HfZrS4 [P2/m], -2% biaxial strain in the (100) plane by PBE+D3(BJ) (remark: without LO-TO splitting) → highest-frequency Γ mode without LO–TO splitting 336 1/cm
SnTa2CGe2 [No. 156] by LDA → electronic density of states near the Fermi level (within about 0.2 eV) 0.533 states/eV per atom
SnCd2F6 [No. 63] by r2SCAN0 → theoretical bandgap 4.6 eV
Si7C [Amm2], -1.2% biaxial strain in the (001) plane by PBE → electronic density of states near the Fermi level (within about 0.2 eV) 0.084 states/eV per atom, strain energy 2.959 meV per atom, mean biaxial stress (tension positive) -2.254 GPa
ordered Sr0.5Ca0.5HfO3 [No. 121], biaxially strained by -1.2% in the (001) plane by r2SCAN → effective mass of electrons 0.87 mₑ
ordered ZnSe0.4Te0.6 [No. 160] by PBE → V/N 27 A^3/atom
ScInO3 [C2/m] by MACE-MPA-0 (machine-learned potential) → bulk elastic modulus 143 GPa
anatase-type zirconium dioxide by PBEsol → static relative permittivity 16 [observed: ZrO2 (phase not stated): static permittivity = 25 (approximate value)]
tetragonal lithium indium oxide, biaxially strained by -1.2% in the (001) plane by PBE → lowest zone-centre optic mode frequency (negative when imaginary) 123.3 1/cm, average ε∞ 4.350, orientationally averaged refractive index in the long-wavelength limit 2.086, Δn (ne − no) 0.008
YIn3Si2 [P6/mmm] by PET-OMat-S (machine-learned potential) → V/N 24 A^3/atom
GaVS4 [No. 65] by LDA (remark: doubtful) → electronic density of states near the Fermi level (within about 0.2 eV) 0.401 states/eV per atom
rutile-type ferrous fluoride, biaxially strained by +1% in the (001) plane by r2SCAN → V/N 12 A^3/atom [observed: unstrained FeF2 (P42/mnm): volume = 12.17 Å³/atom (diffraction)]